DFT results

According to r2SCAN, La3Rb3S3Te2Se [Cm, no. 8] has a volume of 35 Å^3/atom. At the rVV10 level, Sn2ZrS2Se4 [C2/m, no. 12] (at 2 GPa) shows a volume of 24 Å^3/atom. According to HSEsol, BaSbAs [Amm2, no. 38] (at 1.5 GPa) has a volume of 30 Å^3/atom. At the r²SCAN+SOC level, Heusler TiPd2Sn [Fm-3m] shows a volume of 17 Å^3/atom. At the PET-OMat-S (machine-learned potential) level, CoCu2Ba2O2S2 [I4/mmm, no. 139] (at 3 GPa) (remark: doubtful: it relaxed to a cell whose proportions differ from the given one's by over 8%) shows a volume of 17 Å^3/atom. According to r2SCAN, Au2InAlSe4 [I-4] has a volume of 26 Å^3/atom. According to PBEsol, alpha-ruthenium tetraphosphide has a volume of 15 Å^3/atom. As measured, RuP4 (P-1) has a volume of 15.44 Å³/atom (diffraction). At the PBEsol level, magnesium telluride (MgTe) [P42/mnm, no. 136] (at 2 GPa) shows a volume of 33 Å^3/atom. When MgTe (P63mc) at ambient pressure is measured, the volume is 32.42 Å³/atom (diffraction).